compound  space group  system  method  remark  result  measured
Zn2Hg2SSe3  P3m1  +2.4% biaxial strain in the (0001) plane  DFT-PBEsol  -  energy relative to the unstrained cell 7.796 meV/atom; mean in-plane stress, positive in tension 2.234 GPa  -
Ti4Al3  No. 191  -  SevenNet-0 (machine-learned potential)  -  shear modulus (Hill average) 35.41 GPa; Young's modulus (Hill average) 96.02 GPa; elastic constant C11 154.0 GPa; elastic constant C12 86.26 GPa; elastic constant C13 87.32 GPa; elastic constant C33 169.8 GPa  -
C10H14O4Pt  No. 2  at a pressure of 1.5 GPa  HSE06+D3  -  lattice constant a 5.514 Å; lattice constant b 6.825 Å; lattice constant c 7.716 Å; density 2.645 g/cm³; mean distance to the nearest neighbour 1.170 Å; shortest distance from H to its first shell of neighbours 1.078 Å  C10H14O4Pt (P-1): a = 5.724, b = 7.075, c = 7.942 Å (single crystal, 200 K, single-crystal X-ray diffraction, on the paper's own axes)
Hf2Zr2S5Se3  No. 6  -  r2SCAN+D3(BJ)  -  hole mass (harmonic mean over directions) 0.305 m_e  -
Ir3CuAl3  No. 160  -2.4% (10-10) biaxial strain  DFT-r2SCAN  -  density of states within about 0.2 eV of the Fermi level 0.561 states/eV per atom; energy relative to the unstrained cell 22.32 meV/atom; mean in-plane stress, positive in tension -11.06 GPa  -
Sr4In3AuN4  I4mm  +0.75% biaxial strain in the (001) plane  DFT-HSE06  -  density of states within about 0.4 eV of the Fermi level 0.199 states/eV per atom  -
TaW2S6  Cm  -  r2SCAN+D3(BJ)  -  density of states within about 0.2 eV of the Fermi level 0.287 states/eV per atom  -
Nb3W  No. 71  -  DFT-r2SCAN  -  density of states within about 0.2 eV of the Fermi level 1.017 states/eV per atom; mean Fermi velocity 4.810 10⁵ m/s; shear modulus (Hill average) 37.58 GPa; Young's modulus (Hill average) 106.2 GPa; Poisson's ratio (Hill average) 0.413; longitudinal speed of sound in a polycrystal 4.788 km/s  -
Ba2MgB2O6  R-3m  -  DFT-r2SCAN  -  calculated smallest direct gap 5.623 eV  -
NbAu5  No. 65  +1% (001) biaxial strain  r2SCAN+SOC  -  volume 18 Å³/atom  -
YbMn2Sn2  No. 139  -  MS-B86bl  not the ground state; 4f levels left out  calculated band gap 0.0 eV  -
AgBC4N4  P-43m  -  HSE12  -  calculated band gap 6.6 eV  -